r2SCAN gives Zn4Hf3O10 [Pmn21] an average volume per atom of 12.2 A^3/atom.
r2SCAN+rVV10 gives LiMg6AlO8 [Fm-3m] an average volume per atom of 8.9 A^3/atom.
r2SCAN gives Cu2ZnTiTe4 [P31] an average volume per atom of 27.3 A^3/atom.
r2SCAN+rVV10 predicts that ZnGeSe3 [I-42d] has an average volume per atom of 24.3 A^3/atom.
r2SCAN+rVV10 predicts that Rb2AgTaSe4 [Fddd] has an average volume per atom of 31.7 A^3/atom.
r2SCAN predicts that Tc3H [R-3c] has an average volume per atom of 11.1 A^3/atom.
r2SCAN gives Ba3Yb2Co2N4 [Pccn] an average volume per atom of 20.9 A^3/atom.
r2SCAN predicts that NaPbLaSn(P2S6)2 [P1] has an average volume per atom of 23.3 A^3/atom.
r2SCAN predicts that Mo5SiP4 [P-6m2] has an average volume per atom of 14.5 A^3/atom.
r2SCAN predicts that Zr4Mo [P-1] has an average volume per atom of 21.3 A^3/atom.
r2SCAN+U predicts that Fe2O3 [C2/m] has an average volume per atom of 11.1 A^3/atom. Experiment gives Fe2O3 (R-3c) a volume of 10.04 Å³/atom (diffraction).
r2SCAN+rVV10 predicts that Mg4Be16Se17S3 [P-4m2] has an average volume per atom of 18.2 A^3/atom.
r2SCAN+rVV10 gives TiTaO4 [Cmmm] an average volume per atom of 11.1 A^3/atom.
r2SCAN+rVV10 predicts that Ba4Bi2Cd2O10(O2) [Pm] has an average volume per atom of 15.9 A^3/atom.
r2SCAN predicts that NaBaGa3N4 [P2/m] has an average volume per atom of 13.7 A^3/atom.
HSE06+D3 gives TiOCl2 [P63/mmc] an average volume per atom of 18.4 A^3/atom.